Simulation summary

According to DFT (PBEsol), trigonal PdNiAu₂Sn₄ [P3̄m1, No. 164] ((0001) in-plane biaxial strain of +2.4%) has a lattice parameter a of 4.227 Å, a lattice parameter c of 10.61 Å, a crystallographic density Dx of 10.46 g/cm^3, a mean nearest-neighbor separation of 2.661 Å, a shortest bond length from Sn to its first coordination sphere of 2.675 Å and a longest Sn–neighbour distance in the first coordination sphere of 2.849 Å. At the vdW-DF2 level, orthorhombic Co₂Ge [Pnma, No. 62] shows a theoretical E_gap of 0.0 eV. As measured, Co2Ge (hexagonal, P63/mmc) has a band gap of 0 eV (metallic, no gap). According to DFT (PBEsol), rock-salt ZnS [Fm3̄m, No. 225] has a ΔEf of -0.6 eV per atom. As measured, ZnS (sphalerite, F-43m) has a formation enthalpy of -205.98 kJ/mol (298.15 K). At the DFT (PBE) level, rhombohedral Al₂PAs [R3m, No. 160] (-0.75% uniaxial strain parallel to [112̄0]) (remark: without LO-TO splitting) shows a highest phonon wavenumber at q = 0 (without LO–TO splitting) of 409 cm-1. According to r2SCAN meta-GGA, SnHfO4 [P-421m] has a lattice parameter a of 4.792 Å, a lattice parameter c of 6.427 Å, a crystallographic density Dx of 8.126 g/cm^3, a mean nearest-neighbor separation of 2.065 Å, a shortest bond length from O to its first coordination sphere of 2.060 Å and a longest O–neighbour distance in the first coordination sphere of 2.085 Å. According to GW (G₀W₀@PBE), cubic Na₃AsS₄ [I4̄3m, No. 217] has a theoretical E_gap of 3.1 eV. According to revTPSS, rock-salt HfN [Fm3̄m, No. 225] has a volume of 11 Å³/atom. Experimentally, it has a volume of 11.53 Å³/atom (diffraction). At the DFT (PBE) level, monoclinic TiSiC₂ [Cm, No. 8] ((001) in-plane biaxial strain of -1.6%) shows a hole eff. mass (directional harmonic avg.) of 0.882 m_0, an energy relative to the unstrained structure of 6.427 meV atom⁻¹ and a mean biaxial stress (tension positive) of -5.502 GPa. According to DFT (PBEsol), monoclinic Ta₄NbW₃C₄ [Pm, No. 6] has a volume of 13 Å³/atom. According to PET-MAD-S 1.6 (machine-learned potential), orthorhombic Y₂PF₃ [Cmmm, No. 65] has a ΔEf of -3.2 eV per atom. According to PBE+D3, a sheet of CdI2 has an EA of 3.9 eV. At the DFT (PBEsol) level, rhombohedral GaNiO₃ [R3̄, No. 148] (remark: not the ground state) shows a ΔEf of -1.3 eV per atom. According to DFT (PBEsol), hexagonal Sc₂YAlO₆ [P6̄m2, No. 187] has a volume of 12 Å³/atom. At the r2SCAN+D3(BJ)-ATM level, CuSbCl4 [C2/m] (remark: doubtful) shows an effective mass of electrons of 0.73 m_0. According to DFT (PBEsol), tetragonal Nb₃ZrO₈ [I4̄2m, No. 121] ((110) in-plane biaxial strain of +1.5%) (remark: doubtful: the cells may differ in a second way, such as a distortion that only some of them made, so their differences needn't come from the stated change) has a lattice parameter a of 4.976 Å, a crystallographic density Dx of 6.511 g/cm^3, a mean nearest-neighbor separation of 2.004 Å, a shortest bond length from Nb to its first coordination sphere of 1.925 Å, a longest Nb–neighbour distance in the first coordination sphere of 2.113 Å and an ε⊥ (normal to the (110) plane) of -2.972 %. According to DFT (PBEsol), hexagonal LuFe₆Ge₃Si₃ [P6̄m2, No. 187] has a DOS within ~0.4 eV of EF of 0.819 states/eV per atom, a spin polarization around the Fermi energy of -45.51 % and a largest on-site spin moment of 1.174 μ_B. According to DFT (PBEsol), trigonal ZrSiC₂ [P3m1, No. 156] (cell parameters taken from TiSiC₂) has a theoretical Eg^dir of 0.968 eV. At the SCAN level, cubic Cu₃Ni [Pm3̄m, No. 221] shows a DOS within ~0.2 eV of EF of 0.510 states/eV per atom. According to DFT-LDA, trigonal PbGe [P3m1, No. 156] has a DOS within ~0.2 eV of EF of 0.376 states/eV per atom. According to GW (G₀W₀@PBE), cubic CsPbBr3 [Pm-3m] (+2% biaxial strain in the (111) plane) has a theoretical Eg^dir of 2.789 eV. At the DFT-LDA level, PbSi3Ge4 [P3m1] shows a theoretical E_gap of 0.0 eV. At the DFT (PBE) level, orthorhombic InGaPSb [Pmm2, No. 25] (cell parameters taken from InGaAsSb) shows a shear modulus (VRH average) of 27.07 GPa, a Hill-averaged Young's modulus of 65.42 GPa, a ν (Hill average) of 0.208, a longitudinal wave velocity of the polycrystalline aggregate of 3.958 km/s, a transverse elastic wave velocity in the polycrystal of 2.402 km/s and a θD from the mean sound velocity of 254.8 K. According to PBE+D3(BJ), tetragonal Li₂ZnCdP₂ [P4̄m2, No. 115] (-1% uniaxial strain parallel to [100]) has a theoretical Eg^dir of 0.900 eV. According to MACE-MPA-0 (machine-learned potential), cubic TiCd [Pm3̄m, No. 221] has an E − E(P4/nmm) of 155.0 meV atom⁻¹. According to DFT (PBE), hexagonal ZrMoN₂ [P6̄m2, No. 187] ((0001) in-plane biaxial strain of +1%) has a volume of 11 Å³/atom. According to EAM (force field), rhombohedral TaW₆Mo [R3̄m, No. 166] has a shear modulus (VRH average) of 139.7 GPa, a Hill-averaged Young's modulus of 360.5 GPa, an elastic tensor component C11 of 474.3 GPa, an elastic tensor component C12 of 194.2 GPa, an elastic tensor component C13 of 190.3 GPa and an elastic tensor component C33 of 478.3 GPa. At the DFT (PBE) level, CsSnClI2 [Pmmm] shows a volume of 44 Å³/atom. At the DFT (PBEsol) level, Mg3ZrHf2O9 [P4/mmm] shows a minimum optical phonon frequency ω_min at the Γ point (imaginary modes negative) of -254.9 cm-1. At the PET-OMat-S (machine-learned potential) level, trigonal PdNi₂ [P3̄m1, No. 164] shows an elastic tensor component C44 of 70.96 GPa, a ν (Hill average) of 0.319, a longitudinal wave velocity of the polycrystalline aggregate of 5.401 km/s, a transverse elastic wave velocity in the polycrystal of 2.783 km/s and a θD from the mean sound velocity of 399.8 K. According to HSE06@PBE, BiGaO3 [R-3c] (on the lattice of InGaO3) has a theoretical E_gap of 3.7 eV. At the rigid-ion Morse (force field) level, orthorhombic GeSiO₄ [Cmmm, No. 65] ((001) in-plane biaxial strain of +2%) shows an energy relative to the unstrained structure of 9.594 meV atom⁻¹ and a mean biaxial stress (tension positive) of 8.155 GPa. At the r2SCAN meta-GGA level, trigonal ZrCr₂MoN₄ [P3m1, No. 156] (remark: not the ground state) shows a volume of 10 Å³/atom.